With B3LYP, we obtain for SrCaPb2Ti4O12 in I4/mmm a computed VBM–CBM gap of 3.6 eV.

Calculations on a (111)-oriented slab of MgAg3 (t ≈ 7 Å, outermost Mg atoms replaced with Ti) with GGA-PBEsol yield a total magnetic moment per atom of 0.3 μB/atom.

With GGA-PBE, we obtain for the (010) surface of In2O3 in Pbcn (8.4 Å film) a VBM depth below vacuum of 6.3 eV. In the lab, In2O3 (Ia-3) shows an ionisation energy of 8.15 eV.

With revPBE+D3(BJ), we obtain for a silver substitutional on zinc (site 5 of 5) in MgZn5O6 in Cm (substituted fraction x = 1/15) a computed largest spacing between adjacent energy levels near the Fermi level of 1.069 eV and a computed energy gap between occupied and unoccupied states of 0.000 eV.

Calculations on Zn2GaAl3O8 in R-3m with GGA-PBE yield a ΔH_f of -2.4 eV per atom.

With GGA-PBEsol, we obtain for the PbSnSeTe (11-20) surface in R3m (film thickness 8.8 Å) an E_surf of 0.3 J m⁻².

With LAK, we obtain for TaVN2 in P-6 an electronic density of states near the Fermi level (within about 0.4 eV) of 0.188 states/eV per atom.

With EAM (force field), we obtain for NiAl5 in P2/m a lowest Γ-point phonon frequency excluding acoustic modes (imaginary reported as negative) of 86.77 cm-1.

With DFT-LDA, we obtain for a (110)-oriented slab of AlRu (roughly 8 angstroms thick) an electronic density of states near the Fermi level (within about 0.2 eV) of 0.872 states/eV per atom.

With r²SCAN, we obtain for the half-Heusler YNiBi (110) surface in F-43m (film thickness 9.0 Å) (remark: doubtful: the gap is so narrow that the bands may be crossed or inverted) a computed minimum direct band gap of 0.096 eV.

With rev-vdW-DF2, we obtain for the ordered In0.5Ga0.5S (100) surface in Pmn2_1 (film thickness 5.7 Å) an electron affinity of 4.7 eV.

Calculations on InSe in R3m with PET-OMat-S+D3(BJ) (machine-learned potential) yield a ΔH_f of -0.5 eV per atom. Experiment gives it a formation enthalpy of -118 kJ/mol (at 298 K).

With PBE0@PBE, we obtain for a sheet of BiSbSTe2 in C2/m (2 layers) an electron affinity of 4.1 eV.

With vdW-DF-cx, we obtain for a 2D sheet of ZnGeSb2 in P-4m2 (2 monolayers) a WF of 4.4 eV.

Calculations on the (11-20) surface of AlH3 in R-3c (9.0 Å film) with AM05 yield a VBM depth below vacuum of 6.4 eV.

With PBE+D3(BJ), we obtain for ordered GaSe0.5S0.5 in P-6m2 a computed VBM–CBM gap of 1.0 eV.